DFT results

[PBEsol] GaN: GaN with 1 Al and 2 H added, and 1 Ga removed, in charge state +2, structure df577a: energy referenced to the starting point = 0.01 eV
[rev-vdW-DF2] InTe3 in P-3m1: computed VBM–CBM gap = 0.0 eV
[HSE06] Mg₃ZnO₄ in I4/mmm: computed min. direct gap = 5.47 eV
[r²SCAN] Zn₂Th₅As₂N₆ in P3̄m1: ρ = 9.39 g/cm3, formation energy with respect to competing phases = 20 meV per atom, E_coh = 6.02 eV atom⁻¹
[GGA-PBE] perovskite-type LuRh₃B: atomic volume = 15 A^3/atom; vs experiment: volume = 14.16 Å³/atom (diffraction)
[r2SCAN+rVV10] Sr4PNI2 in P2/m: enthalpy of formation = -1.5 eV atom⁻¹
[r²SCAN] Li₃MgH₅ in P4/mbm: ρ = 0.93 g/cm3, formation energy with respect to competing phases = 105 meV per atom, E_coh = 2.31 eV atom⁻¹
[r2SCAN+rVV10] ZrSe₂ in Fd3̄m: enthalpy of formation = -1.6 eV atom⁻¹
[r²SCAN] Ra₃ClF₅ in R3m: ρ = 6.52 g/cm3, formation energy with respect to competing phases = 77 meV per atom, E_coh = 4.92 eV atom⁻¹
[r²SCAN] (221) CsCl-type MgHg surface: surface energy per unit area = 0.7 J/m²
[PBEsol against the same mixture] CaSn₃ in Pm3̄m, compare: mixture: ΔE vs. competing-phase mixture (PBEsol) = -78 meV per atom
[r2SCAN+rVV10] LuInI₄ in C2/m: enthalpy of formation = -1.1 eV atom⁻¹
[r2SCAN+rVV10] rock salt ZrAs: atomic volume = 20 A^3/atom; vs experiment: ZrAs (P63/mmc): volume = 20.16 Å³/atom (diffraction)
[r²SCAN] TiCoAs in Pnma: ρ = 7.57 g/cm3, formation energy with respect to competing phases = 95 meV per atom, E_coh = 4.86 eV atom⁻¹, total DOS at the Fermi energy = 0.19 per eV per atom
[r²SCAN] (0001) SnNbS₂ surface in P6₃/mmc: surface energy per unit area = 0.4 J/m²
[GGA-PBE] (101) B19 MoIr surface in Pmma: surface energy per unit area = 3.0 J/m²